Calculations on ZrNiPt2 [I4/mmm] with PBEsol yield an intrinsic resistivity at 300 K of 14.7 uOhm cm. With r²SCAN, we obtain for HfRh₂Be [Fm3̄m] an intrinsic resistivity at 300 K of 13.8 uOhm cm. Calculations on CsPd₂As₂ [C2/m] with PBEsol yield an intrinsic resistivity at 300 K of 45.7 uOhm cm. Calculations on PdTl [P6/mmm] with PBEsol yield an intrinsic resistivity at 300 K of 13.7 uOhm cm. As measured, LiAl (Fd-3m) has a resistivity of 10 μΩ cm (NaTl type, approximate value). With PBEsol, we obtain for β-lithium aluminide an intrinsic resistivity at 300 K of 35.2 uOhm cm. Calculations on Rh₂CdIn [Fm3̄m] with PBEsol yield an intrinsic resistivity at 300 K of 3.6 uOhm cm. Calculations on Pd₃In [Pmma] with PBEsol yield an intrinsic resistivity at 300 K of 7.0 uOhm cm. Measurements on CaAuIn2 (Cmcm) find a resistivity of 25 μΩ cm (295 K). With r²SCAN, we obtain for CaAuIn₂ [Cmcm] an intrinsic resistivity at 300 K of 15.2 uOhm cm. Calculations on Ni₂ZnAl [Fm3̄m] with r²SCAN yield an intrinsic resistivity at 300 K of 6.2 uOhm cm. With r²SCAN, we obtain for molybdenum mononitride (MoN) [P6₃/mmc] an intrinsic resistivity at 300 K of 18.8 uOhm cm. With r²SCAN, we obtain for Sc₃ZrN₄ [Pm3̄m] an intrinsic resistivity at 300 K of 11.8 uOhm cm. With r²SCAN, we obtain for LiCuAl₂ [Fm3̄m] an intrinsic resistivity at 300 K of 9.0 uOhm cm. With PBEsol, we obtain for K₂Cd₂SnAs [P4mm] an intrinsic resistivity at 300 K of 29.5 uOhm cm. With r²SCAN, we obtain for tungsten digermanide (WGe₂) [I4/mmm] an intrinsic resistivity at 300 K of 27.8 uOhm cm. With PBEsol, we obtain for YSbTe [I4/mmm] an intrinsic resistivity at 300 K of 24.3 uOhm cm. Calculations on YRh₂Si₂ [I4/mmm] with PBEsol yield an intrinsic resistivity at 300 K of 17.3 uOhm cm. With r²SCAN, we obtain for SrPd₃In₂ [P6mm] an intrinsic resistivity at 300 K of 9.2 uOhm cm. Calculations on Ca2IrH6 [Fm-3m] with r²SCAN yield an intrinsic resistivity at 300 K of 23.7 uOhm cm. With r²SCAN, we obtain for NiPtZn₂ [I4/mmm] an intrinsic resistivity at 300 K of 3.9 uOhm cm. Calculations on Ba₂AgO₂I₂ [I4/mmm] with r²SCAN yield an intrinsic resistivity at 300 K of 128.6 uOhm cm. With r²SCAN, we obtain for shandite Ni₃Pb₂S₂ an intrinsic resistivity at 300 K of 89.6 uOhm cm. Calculations on RbZn₂Sb₂ [I4/mmm] with PBEsol yield an intrinsic resistivity at 300 K of 37.3 uOhm cm. With PBEsol, we obtain for Hf₂InB₂ [P6₃/mmc] an intrinsic resistivity at 300 K of 15.5 uOhm cm. Calculations on Y₂AsTe [R3̄m] with r²SCAN yield an intrinsic resistivity at 300 K of 25.4 uOhm cm.